When Mg2ZnBe3As3H3 (R3) is calculated with r2SCAN, the volume is 13.7 Å³/atom. We ran r2SCAN on Rh3AsP (I212121) (+2.4% biaxial strain in the (100) plane) and found that its volume is 15.0 Å³/atom. When Zn4STe3 (R3m) is calculated with Stillinger-Weber (force field), the volume is 26.1 Å³/atom. We ran SCAN on NbRuZn2 (P4/mmm) and found that its volume is 14.6 Å³/atom. We ran HSE06 on ordered Mg0.4Zn0.6 (R-3m) and found that its volume is 18.2 Å³/atom. When LiYPdSi (F-43m) is calculated with r²SCAN50, the volume is 16.3 Å³/atom. When D022 TiAl3 (I4/mmm) is calculated with BEEF-vdW, the volume is 15.8 Å³/atom. Experiment gives GeS (Pnma) a volume of 20.54 Å³/atom (diffraction). We ran r²SCAN+rVV10 on GeS (R-3m) and found that its volume is 21.2 Å³/atom. When IrPdCuAl (F-43m) (+1% uniaxial strain along [110]) is calculated with PBEsol, the volume is 13.2 Å³/atom. In the lab, unstrained PtSi (Pnma) shows a volume of 14.95 Å³/atom (diffraction). When orthorhombic platinum silicide (Pnma) (+2% uniaxial strain along [001]) is calculated with MACE-MPA-0 (machine-learned potential), the volume is 15.3 Å³/atom. When Cu8PdPt (P4/m) is calculated with r²SCAN+SOC, the volume is 12.3 Å³/atom. When MgNi3S4 (P-43m) is calculated with r²SCAN+rVV10, the volume is 16.8 Å³/atom.